Computed values

Within MACE-MPA-0 (machine-learned potential), CdAlInO4 [No. 74] is found to have an energy of formation of -2.06 eV per atom. Within DFT (PBEsol), SiSn [P3m1] is found to have a lattice constant a of 4.241 Å and a lattice constant c of 10.36 Å. the SnGe5(010) surface [No. 44] (H-passivated thin film, t = 6.2 Å) was studied in DFT (PBEsol), where its theoretical band gap equals 0.57 eV. Within HSEsol, the InAl2P2As(11-20) surface [No. 156] (6.0 Å thick layer) is found to have an ionization potential of 5.91 eV. Within rev-vdW-DF2, ThCr2Si2-type BaRh2As2 [I4/mmm] is found to have a density of states within about 0.2 eV of the Fermi level of 0.639 states/eV per atom. Experiment gives KNi2Se2 (I4/mmm) a = 3.893, c = 13.316 Å (ThCr2Si2-type tetragonal, 15 K, neutron powder diffraction). KNi2Se2 [No. 139] was studied in DFT (PBEsol), where its lattice constant a equals 3.876 Å and its lattice constant c equals 12.81 Å. Within DFT (PBEsol), the ordered Ga0.8Al0.2P(100) surface [No. 119] (3.9 Å thick layer) is found to have a surface energy of 0.72 J/m². Within DFT-LDA, ordered GaTe0.25Se0.75 [No. 156] (remark: doubtful: it includes the strain energy of another functional's geometry) is found to have an energy of formation of -0.46 eV per atom.